Calculated properties

Compound; Space group; System; Method; Remark; V/N [Å^3/atom]; measured
Mg2ZrTiIr2Zn2; #115; -; r2SCAN; -; 16.0; -
BaP3; #14; -; revTPSS; -; 24.9; -
SrZrTeO6; #149; under 9 GPa pressure; TPSS; -; 13.9; -
calcium iridate; #182; -; LDA; -; 13.0; CaIrO3 (Cmcm): volume = 11.34 Å³/atom (298 K, diffraction)
Zn7Al; #225; -; HISS; -; 15.2; -
Re3Ir; #221; +1% isotropic strain within the (001) plane; PET-OMat-S (machine-learned potential); -; 15.0; -
Ti7Mn2; #12; -; OFR2; -; 15.2; -
HfSiGe2O8; P-1; P-1 order with 67% unlike pairs; MACE-MPA-0 (machine-learned potential); -; 9.9; -
rocksalt mercury sulfide; -; -; LDA; -; 19.7; HgS (F-43m): volume = 25.05 Å³/atom (diffraction)
Ta5Pd; C2/m; -; EAM (force field); -; 17.9; -
BeHgSn2As4; #82; -; PBEsol; -; 24.8; -
LaMnIn5; #123; -0.5% isotropic strain within the (100) plane; r2SCAN; doubtful; 25.1; -
MgAuB4; #191; -; LDA; -; 9.6; -
PbSnMgSe3; #11; -; HSE06; -; 30.1; -
Ge6SnSi3C6; #6; +2% isotropic strain within the (001) plane; r2SCAN; -; 14.6; -
sodium hexafluoroaluminate; #139; under 15 GPa pressure; MACE-MPA-0 (machine-learned potential); -; 11.9; Na3AlF6 (P21/c) at ambient pressure: volume = 11.74 Å³/atom (diffraction)